Within DFT (r2SCAN), thulium copper tungsten oxide (TmCuW2O8) (space group P2/c, no. 13) is found to have an atomic volume of 11.9 Å³/atom. In experiments on it, the volume is 12.11 Å³/atom (diffraction).